At the DFT (PBEsol) level, MnCo2Ni (P4/mmm) shows a volumetric mass density of 9.325 g/cc, an avg. NN distance rNN of 2.442 Å, a lattice parameter along the a axis of 3.457 Å, a unit-cell parameter c of 3.449 Å and a mean Mn-site bond distance (CN = 12) of 2.443 Å.
At the PBE+SOC level, orthorhombic MgCaAsI (#25) shows an effective mass of electrons of 0.21 m_0.
At the DFT (PBEsol) level, AgCuIn4 (I422) (+3% uniaxial strain along [001], other dimensions held) (remark: doubtful) shows a strain energy Es of 4.477 meV/atom.
According to DFT (PBEsol), orthorhombic Ni₂CoMn₃P₃ (#38) has a DOS at the Fermi level of 0.495 states/eV per atom, a spin polarisation near the Fermi level of -61.07 % and a highest spin moment of any atom of 2.606 μB.
At the DFT (PBEsol) level, tetragonal TiHfN₂ (#123) ((001) biaxial strain, ε∥ = +3%, ε⊥ = 0) shows a lowest ω_opt(Γ) (< 0 if imaginary) of 187.6 cm-1.
At the r2SCAN meta-GGA level, NiSi (Pmmn) shows an aggregate shear-wave velocity VS of 3.503 km s⁻¹ and a ΘD (elastic) of 519.7 K. Experimentally, NiSi (Pnma) has a Debye temperature of 497 K (single crystal, calorimetric, T^3 term of the low-temperature specific heat).
At the r2SCAN meta-GGA level, trigonal GeSi₂ (#164) shows a lattice parameter along the a axis of 3.897 Å, a unit-cell parameter c of 9.551 Å, a volumetric mass density of 3.405 g/cc and an avg. NN distance rNN of 2.378 Å.
At the r2SCAN meta-GGA level, orthorhombic TaNb₂VO₈ (#35) shows a maximum first-shell bond length around vanadium of 2.095 Å.
According to MACE-MPA-0 (machine-learned potential), tetragonal PtCo₆Mn (#123) has a V/N of 11.8 A^3/atom.
According to DFT (PBEsol), rhombohedral CuIr (#166) (initial structure: CuPt type) has a V/N of 13.0 A^3/atom.
At the DFT-LDA level, trigonal GeBi₄Te₇ (#164) (remark: doubtful: it includes the strain energy of another functional's geometry) shows a formation enthalpy of -0.17 eV/atom. When it is measured, the formation enthalpy is -231.7 kJ/mol (powder, 298 K, EMF of concentration cells).
At the rev-vdW-DF2 level, hexagonal boron nitride (#187) ((0001) plane strained biaxially by -3%) shows an effective mass of electrons of 0.78 m_0.
According to EAM (force field), MgZr3 (Pm-3m) has a K0 of 106 GPa.
According to GW (G₀W₀@PBEsol), cubic perovskite calcium zirconium oxide has a calculated electronic band gap of 4.97 eV.
According to DFT-LDA, tetragonal GeSi₇ (#121) has a ΘD (elastic) of 565.6 K.
According to mBJ, orthorhombic TaSc₃O₇ (#20) ((010) plane strained biaxially by +1.6%) has a hole effective mass (harmonic mean over directions) of 1.991 m_0.
At the optB88-vdW level, hexagonal PbZnCo₄ (#187) shows a magnetic moment of 0.78 μ_B/atom.
At the DFT (PBE) level, a two-dimensional (2D) nanosheet of ScSbSe₂Te (biaxially strained in plane by +0.5%) shows a calculated direct gap Eg,dir of 1.303 eV.
According to DFT (PBE), orthorhombic Ti₂ZrHf₂N₅ (#44) has a D(E) averaged from about 0.2 eV below to about 0.2 eV above EF of 0.348 states/eV per atom.
At the SevenNet-l3i5 (machine-learned potential) level, C7Si5 (P3m1) shows a V/N of 9.6 A^3/atom.
At the DFT (PBE) level, monoclinic NiCoFe₂B₄ (#6) ((100) plane strained biaxially by -1%) shows a D(E) averaged from about 0.2 eV below to about 0.2 eV above EF of 0.439 states/eV per atom, a spin polarisation near the Fermi level of -55.32 % and a highest spin moment of any atom of 0.862 μB.
According to WC+SOC, Sb (Pm-3m) (at 2 GPa) has a D(E) averaged from about 0.2 eV below to about 0.2 eV above EF of 0.464 states/eV per atom and a mean magnitude of the group velocity on the Fermi surface of 15.74 10⁵ m/s.
According to MACE-MPA-0 (machine-learned potential), zinc-blende indium(III) arsenide ((001) biaxial strain, ε∥ = -4.5%, ε⊥ = 0) (remark: without LO-TO splitting) has a highest-frequency Γ mode without LO–TO splitting of 241 cm-1. Experimentally, unstrained InAs (F-43m) has a highest zone-centre phonon of 214.8 cm⁻¹.
According to PET-MAD-S 1.6 (machine-learned potential), AuAgSn2 (P-3m1) has a C44 of 22.41 GPa, a Hill-averaged Poisson ratio of 0.350, a polycrystalline longitudinal sound velocity of 3.096 km s⁻¹, an aggregate shear-wave velocity VS of 1.485 km s⁻¹ and a ΘD (elastic) of 174.3 K.
At the MACE-MPA-0 (machine-learned potential) level, Pb2Sn2SeTe3 (Pmmm) shows a lowest ω_opt(Γ) (< 0 if imaginary) of -85.74 cm-1.
At the HSE06@PBE level, alpha-caesium chloride shows a calculated electronic band gap of 6.28 eV. In experiments on it, the band gap is 8.3 eV (CsCl type, mostly low-temperature values).
At the PET-OMAD-S (machine-learned potential) level, SnSi3 (P3m1) (+0.8% uniaxial strain along [11-20]) (remark: without LO-TO splitting) shows a highest-frequency Γ mode without LO–TO splitting of 442 cm-1.
At the DFT-LDA level, orthorhombic TaAlLiP₃ (#40) shows a D(E) averaged from about 0.4 eV below to about 0.4 eV above EF of 0.301 states/eV per atom.
At the MACE-MPA-0 (machine-learned potential) level, rhombohedral GaAlIn₂O₆ (#146) shows a V/N of 11.0 A^3/atom.
According to optB88-vdW, monoclinic Sn₄Ge₃ (#12) (remark: doubtful) has a D(E) averaged from about 0.2 eV below to about 0.2 eV above EF of 0.480 states/eV per atom.
According to DFT (PBEsol), rhombohedral GaBi₂ScO₆ (#146) (fixed ScBi₂AlO₆ cell) has an avg. NN distance rNN of 2.049 Å and a mean Ga-site bond distance (CN = 6) of 1.982 Å.
According to DFT (PBEsol), tetragonal MoWO₆ (#99) (remark: without LO-TO splitting) has a highest-frequency Γ mode without LO–TO splitting of 1009 cm-1.